{"compound": "Al5P2AsN2", "space_group": "I-4m2", "system": "at p = 1.5 GPa", "method": "LDA", "remark": "without LO-TO splitting", "highest phonon wavenumber at q = 0 (without LO–TO splitting) [cm^-1]": 628}
{"compound": "AlB2N3", "space_group": "Imm2", "system": "-1% [010] uniaxial strain", "method": "r²SCAN", "remark": "without LO-TO splitting", "highest phonon wavenumber at q = 0 (without LO–TO splitting) [cm^-1]": 962}
{"compound": "B2PAs", "space_group": "P-4m2", "system": "at p = 8 GPa", "method": "LDA", "remark": "without LO-TO splitting", "highest phonon wavenumber at q = 0 (without LO–TO splitting) [cm^-1]": 806}
{"compound": "zinc-blende CdO", "system": "at p = 9 GPa", "method": "r²SCAN", "remark": "without LO-TO splitting", "highest phonon wavenumber at q = 0 (without LO–TO splitting) [cm^-1]": 393, "observed": "CdO (rocksalt, Fm-3m) at ambient pressure: highest zone-centre phonon 262 cm⁻¹ (infrared measurements)"}